Simulation summary

Within PBEsol, Y2RuZn2 (space group I4/mmm) is found to have a formation energy of -0.3 eV/atom.
Within LDA, chalcopyrite CuGaS2 (space group I-42d, no. 122) is found to have a formation energy of -0.8 eV/atom.
Within PBEsol, RuPdP (space group F-43m, no. 216) is found to have a formation energy of -0.5 eV/atom.
Sr3AsBi (space group Pmmn, no. 59) was studied in LDA, where its formation energy equals -1.1 eV/atom.
Within r2SCAN+SOC, Rh2ZnIn (space group P4/mmm, no. 123) is found to have a formation energy of -0.5 eV/atom.
HgGa4As4S (space group R3m, no. 160) was studied in SCAN (remark: doubtful: it includes the strain energy of another functional's geometry), where its formation energy equals -0.4 eV/atom.
Within r2SCAN+D3(BJ), HfGeO4 (space group Pmn21, no. 31) (remark: doubtful: it includes the strain energy of another functional's geometry) is found to have a formation energy of -2.8 eV/atom.
Within r²SCAN, ordered CeMnSi0.75Ge0.25 (space group I4mm, no. 107) is found to have a formation energy of -0.3 eV/atom.
Within PET-MAD-S 1.6 (machine-learned potential), VPt2 (space group I4/mmm, no. 139) is found to have a formation energy of -0.5 eV/atom. Measurements on VPt2 (Immm) find a formation enthalpy of -111.6 kJ/mol (direct synthesis calorimetry at 1473 K).
Zr4TiVN6 (space group P3m1, no. 156) was studied in HSE06 (remark: doubtful: it includes the strain energy of another functional's geometry), where its formation energy equals -1.6 eV/atom.
Within HSE06, SrPd (space group R-3m, no. 166) is found to have a formation energy of -0.6 eV/atom.
Within PBEsol, Ba3WO6 (space group C2/m, no. 12) is found to have a formation energy of -2.8 eV/atom.
Sr4As (space group Pm-3m, no. 221) was studied in WC, where its formation energy equals -0.5 eV/atom.
Within LDA, ordered Ga0.625Al0.375Sb (space group R3m, no. 160) (remark: doubtful: it includes the strain energy of another functional's geometry) is found to have a formation energy of -0.1 eV/atom.
WTaAl10 (space group P312, no. 149) was studied in SG4, where its formation energy equals -0.2 eV/atom.
HfSnO4 (space group I41/amd) was studied in r²SCAN, where its formation energy equals -2.6 eV/atom.
Within HSE06, Lu2B (space group Fm-3m, no. 225) is found to have a formation energy of -0.1 eV/atom.
Within MACE-MPA-0 (machine-learned potential), Nb4B2SnTe (space group P-6m2) is found to have a formation energy of -0.5 eV/atom.
SrMgS2O8 (space group P-3m1, no. 164) was studied in r²SCAN, where its formation energy equals -2.3 eV/atom.
Ag4CuSi (space group P4/mmm, no. 123) was studied in PBEsol, where its formation energy equals 0.3 eV/atom.
Li2MgHgN2 (space group R3m) was studied in r²SCAN, where its formation energy equals -0.3 eV/atom.
Within PET-MAD-S 1.6 (machine-learned potential), BaZnIn3 (space group I-4m2, no. 119) is found to have a formation energy of -0.5 eV/atom.
KAgBr2 (space group P4/nmm, no. 129) was studied in PBEsol+D3(BJ), where its formation energy equals -1.1 eV/atom.
Cs6OTe2 (space group Fm-3m) was studied in PBEsol, where its formation energy equals -1.1 eV/atom.
Within HSE06, Ta2NiAl3 (space group R-3m, no. 166) is found to have a formation energy of -0.5 eV/atom.
HfTi3P2 (space group I4mm) was studied in HSE06, where its formation energy equals -1.2 eV/atom.
Within HSE06, ordered Cd0.75Hg0.25S0.25Se0.75 (space group Pm, no. 6) is found to have a formation energy of -0.6 eV/atom.
Within SevenNet-l3i5 (machine-learned potential), Li2SiSe3 (space group Imm2, no. 44) is found to have a formation energy of -0.9 eV/atom.
Within PBEsol, InSbO4 (space group Cmcm, no. 63) is found to have a formation energy of -1.3 eV/atom.
CsCu2Cl2I (space group P21/m, no. 11) was studied in r2SCAN+SOC, where its formation energy equals -1.1 eV/atom.
Within LAK, Pd2PtIn3 (space group P-3m1) is found to have a formation energy of -0.5 eV/atom.
ordered Ba0.75Sr0.25 (space group Pmm2, no. 25) was studied in r²SCAN, where its formation energy equals 0.0 eV/atom.